Computed values

| compound | space group | system | method | remark | result | experiment |
|---|---|---|---|---|---|---|
| CdI₂ | - | two-dimensional crystal, biaxially strained in plane by +1.6% | HSE06 | - | ionization potential (IP) 7.1 eV | - |
| PbFe2TiO6 | R3 | - | PBEsol | - | volume 11 Å^3/atom | - |
| MgSc₂S₄ thiospinel | - | - | WC | - | formation enthalpy -1.9 eV/atom | - |
| hexagonal TaNbN₂ | P-6m2 | - | PET-MAD-S 1.6 (machine-learned potential) | - | volume 11 Å^3/atom | - |
| trigonal Cd₄Zn₂SeS₅ | P3m1 | - | MACE-MPA-0+D3(BJ) (machine-learned potential) | - | arithmetic mean of the Voigt and Reuss shear moduli 14.63 GPa; Young's modulus (Voigt–Reuss–Hill average) 40.51 GPa; C11 82.34 GPa; C12 43.79 GPa; C13 42.08 GPa; C33 106.8 GPa | - |
| Re₂Se₃S | - | two-dimensional crystal, biaxially strained in plane by -1.5% | PBE | doubtful | ionization potential (IP) 5.1 eV | - |
| tetragonal TiTaC₂ | P4/mmm | - | PBE | - | elastic-constant Debye temperature T_D 702.6 K | - |
| KLaTi2O6 | P4/mmm | - | PBE+U | - | calculated minimum direct band gap 2.582 eV | - |
| TaW | Cmmm | +3% uniaxial strain along [100], other dimensions held | RPBE | - | density of states within about 0.2 eV of the Fermi energy 0.802 states/eV per atom; ⟨v_F⟩ 5.874 10⁵ m/s; strain energy E_s 15.54 meV per atom; axial stress under uniaxial loading (tensile positive) 9.379 GPa | - |
| monoclinic ZnTiO₃ | C2/m | - | LAK | - | calculated minimum direct band gap 4.091 eV | ZnTiO3 (R-3): band gap = 3.06 eV |
| hexagonal La₂Ni₈InGa | P-6m2 | - | MACE-MPA-0 (machine-learned potential) | - | bulk modulus B 121 GPa | - |
| orthorhombic ZnSb | Pbca | at 2 GPa | PBEsol | - | a-axis lattice constant 6.082 angstrom; lattice constant b 7.608 angstrom; lattice parameter c 7.968 angstrom; D_calc 6.743 g/cm³; mean nearest-neighbour distance 2.610 angstrom; d_min(Sb–first shell) 2.610 angstrom | ZnSb (Pbca) at ambient pressure: density = 6.38 g/cm³; ZnSb (orthorhombic ZnSb, Pbca): a = 6.205, b = 7.746, c = 8.103 Å (300 K, powder XRD, on the paper's own axes) |
| rhombohedral InGa₂AlO₆ | R3 | R3 ordering, 50% unlike pairs | r2SCAN | doubtful: it includes the strain energy of another functional's geometry | energy difference ΔE with respect to the R3 arrangement having 54% dissimilar-atom pairs 12.87 meV per atom | - |
| ZrTiO4 | Pmn21 | +3% uniaxial strain along [100] | LDA+U | - | calculated minimum direct band gap 3.531 eV | unstrained ZrTiO4 (alloy, Pbcn): band gap = 3.65 eV (diffuse reflectance at room temperature) |
| Ba2GaTaO6 | P4/mmm | +2.4% biaxial strain in the (100) plane | PBE | - | volume 14 Å^3/atom | - |
| B1 InSe | - | - | revTPSS | doubtful: it includes the strain energy of another functional's geometry | formation enthalpy -0.4 eV/atom | InSe (phase not stated): formation enthalpy = -28.2 kcal/mol (298 K, combustion calorimetry) |
| monoclinic InGaScAlO₆ | Cm | - | PBEsol | - | average electron effective mass 0.32 mₑ | - |
| trigonal Te | P3121 | -1.5% uniaxial strain along [11-20] | LDA | - | volume 32 Å^3/atom | unstrained Te (P3221): volume = 33.77 Å³/atom (diffraction) |
| rhombohedral Sb | R-3m | - | PBE+D3(BJ) | - | frequency of the lowest Γ-point optical mode (negative values denote imaginary frequencies) 96.15 cm^-1 | - |
| orthorhombic BaSrTi₂O₆ | Pmm2 | - | optB86b-vdW | doubtful: it includes the strain energy of another functional's geometry | formation enthalpy -3.4 eV/atom | - |
| orthorhombic GaAl₃As₄ | Amm2 | +3% strain along the [100] axis, no transverse cell relaxation | PBEsol | doubtful: the k-mesh, or the interpolation on it, may be too coarse | average high-frequency dielectric constant 10.88 | - |
| tetragonal NaLi₂CuMoSe₄ | P-42m | - | PBE | not the ground state | magnetization M 0.2 Bohr magnetons per atom | - |
| tetragonal perovskite SrSnO₃ | - | -1.5% (100) biaxial strain | r2SCAN | - | average electron effective mass 0.30 mₑ | - |
| Cd2HgZnS4 | P3m1 | P3m1 order with 30% unlike pairs | PBE+D3 | - | average electron effective mass 0.09 mₑ | - |
| Ba2FeTaO6 | Fm-3m | - | PBE+U | - | magnetization M 0.0 Bohr magnetons per atom | - |
| wurtzite ZnO | P63mc | +3% biaxial strain in the (0001) plane | PBEsol | - | strain energy E_s 12.39 meV per atom; average in-plane stress (tensile positive) 6.005 GPa | - |
| monoclinic WMo₂N₃ | C2/m | - | rev-vdW-DF2 | doubtful: it includes the strain energy of another functional's geometry | formation enthalpy -0.6 eV/atom | - |
| B20 CoSi | P213 | +0.5% biaxial strain in the (111) plane | GFN1-xTB (tight binding) | - | volume 12 Å^3/atom | - |
| trigonal TaSi₅C₆ | P3m1 | - | PET-OMat-S (machine-learned potential) | - | formation enthalpy -0.1 eV/atom | - |
| 3C-GeC | - | +1% (001) biaxial strain | PBEsol | - | volume 12 Å^3/atom | - |
| tetragonal NbSi₄C₅ | I-4m2 | - | PBEsol | - | volume 11 Å^3/atom | - |
| orthorhombic Ti₂NbVO₈ | Immm | - | PBEsol | - | magnetization M 0.2 Bohr magnetons per atom | - |